Computed values

orthorhombic V<sub>3</sub>NbC<sub>4</sub> in Cmmm
functional: PBE
volume: 9.6 Å³/atom

Ge5SiN8 in I-4, -3% biaxial strain in the (100) plane
functional: PET-OMAD-S+D3(BJ) (machine-learned potential)
volume: 10.6 Å³/atom

h-BN in P63/mmc, -3% uniaxial strain along [1-100]
functional: GFN1-xTB (tight binding)
volume: 9.0 Å³/atom
experiment: unstrained BN (P63/mmc): volume 9.04 Å³/atom (diffraction)

monoclinic BaSrTi<sub>2</sub>O<sub>6</sub> in Cm
functional: rigid-ion Morse (force field)
remark: doubtful
volume: 12.4 Å³/atom

rhombohedral Sn<sub>2</sub>C<sub>3</sub>Si<sub>3</sub> in R3m
functional: PBE
volume: 17.4 Å³/atom

orthorhombic TmCoGa in Pnma
functional: PBE
volume: 17.1 Å³/atom

Ag2Se in Fm-3m, +1.2% biaxial strain in the (001) plane
functional: PET-OMAD-S (machine-learned potential)
volume: 20.7 Å³/atom
experiment: unstrained Ag2Se (P212121): volume 19.80 Å³/atom (diffraction)

rhombohedral Co<sub>6</sub>Cu in R-3m, +1% biaxial strain in the (0001) plane
functional: MEAM (force field)
volume: 11.3 Å³/atom

rhombohedral Ru<sub>4</sub>GeSi<sub>3</sub> in R3, +1.5% biaxial strain in the (11-20) plane
functional: PBE
volume: 13.9 Å³/atom

orthorhombic Ca<sub>3</sub>Mn<sub>2</sub>O<sub>7</sub> in Cmcm, -3.6% uniaxial strain along [001]
functional: MACE-MPA-0+D3(BJ) (machine-learned potential)
volume: 11.2 Å³/atom
experiment: unstrained Ca3Mn2O7 (Cmcm): volume 11.21 Å³/atom (diffraction)

monoclinic W<sub>2</sub>MoGeSi<sub>5</sub> in Cm
functional: r2SCAN
volume: 13.7 Å³/atom

monoclinic MgZn<sub>3</sub>Se<sub>2</sub>Te<sub>2</sub> in Pm
functional: r2SCAN
volume: 26.6 Å³/atom

rhombohedral Co<sub>3</sub>Ge<sub>2</sub>S<sub>2</sub> in R-3m, +1.2% uniaxial strain along [0001]
functional: PBEsol
volume: 13.2 Å³/atom

CdZnS2 in P-6m2
functional: rVV10
volume: 25.5 Å³/atom

InGaNSb in P3m1, -1% biaxial strain in the (0001) plane
functional: MACE-MPA-0 (machine-learned potential)
volume: 22.2 Å³/atom

cubic MgAg<sub>2</sub>Sc in Fm-3m
functional: vdW-DF-C09
volume: 18.4 Å³/atom

monoclinic LuYTa<sub>2</sub>O<sub>8</sub> in C2
functional: MACE-MPA-0 (machine-learned potential)
volume: 12.3 Å³/atom

trigonal BaSr<sub>2</sub>Hf<sub>3</sub>O<sub>9</sub> in P-3m1
functional: PBE
volume: 14.3 Å³/atom

Ga3AsP2O12 in C2, -0.8% biaxial strain in the (100) plane
functional: r2SCAN
volume: 13.0 Å³/atom

Pt2HgTe3 in P-3m1, -1% biaxial strain in the (0001) plane
functional: MACE-MPA-0 (machine-learned potential)
volume: 26.0 Å³/atom

hexagonal HfOsSi in P-62m
functional: r2SCAN
volume: 15.6 Å³/atom

rhombohedral Zr<sub>4</sub>S<sub>7</sub>Se in R3m
functional: PET-OMat-S (machine-learned potential)
volume: 24.3 Å³/atom

trigonal YGdO<sub>3</sub> in P3m1, -1% uniaxial strain along [1-100]
functional: PET-OMat-S+D3(BJ) (machine-learned potential)
volume: 13.8 Å³/atom

demicheleite-(Br) (BiSBr), +1% biaxial strain in the (010) plane
functional: r2SCAN+D4
volume: 28.1 Å³/atom
experiment: unstrained BiSBr (Pnma): volume 26.00 Å³/atom (diffraction)